First-principles data

Crystal, Space group, System, expt., Method, Remark, Result
cubic LaCoO3, Pm-3m, at 2.5 GPa, -, HSEsol, doubtful, maximum local spin moment 0.007 Bohr magnetons
trigonal Rb2LiFeF6, P-3m1, -, -, HSEsol, -, maximum local spin moment 4.309 Bohr magnetons
LiCoPtO4, Imma, -, -, r2SCAN, -, maximum local spin moment 0.000 Bohr magnetons
rhombohedral LaCr2BO6, R32, "[1-100], [0001] shear strain component = +0.75%", -, PBE, -, maximum local spin moment 2.546 Bohr magnetons; E(ε) − E(0) 0.060 meV/atom; shear stress τ 0.239 GPa
rhombohedral Ba2NiB6O12, R-3, -, -, r2SCAN, -, maximum local spin moment 1.730 Bohr magnetons
VO2, I4/m, spins ferromagnetic, -, PBE, -, maximum local spin moment 1.040 Bohr magnetons
tetragonal EuRh4B4, P42/nmc, -, -, PBE+U, -, maximum local spin moment 6.640 Bohr magnetons
monoclinic Ag2CoSnO4, C2/m, magnetic moments reversed on every other (010) plane, -, HSE03, -, maximum local spin moment 2.627 Bohr magnetons
monoclinic CrBr2 (chromium(II) bromide), C2/m, at a pressure of 3 GPa, -, PBEsol0, not the ground state, maximum local spin moment 3.792 Bohr magnetons
α-Fe2O3, R-3c, spins ferromagnetic, "Fe2O3 (α, R-3c): ordered moment = 4.9 μB (for Fe)", r2SCAN, -, maximum local spin moment 4.183 Bohr magnetons
Sr3Fe2O5, Immm, +1% biaxial strain in the (001) plane, "unstrained Sr3Fe2O5 (Immm): ordered moment = 2.76 μB (for Fe, 1.4 K, neutron powder diffraction)", HSEsol, -, maximum local spin moment 3.348 Bohr magnetons
trigonal FeAlNAs, P3m1, -, -, HSE06, not the ground state, maximum local spin moment 3.893 Bohr magnetons
monoclinic Cd3Fe3VO8, C2/m, -, -, PBE+U, -, maximum local spin moment 3.740 Bohr magnetons
monoclinic ScMn4B3O10, Cm, -, -, PBE+U, -, maximum local spin moment 4.640 Bohr magnetons
orthorhombic CdMn2O5, Cmcm, -, -, PBE+U, -, maximum local spin moment 3.380 Bohr magnetons
monoclinic MnVS3, C2/m, -, -, rev-vdW-DF2, -, maximum local spin moment 3.789 Bohr magnetons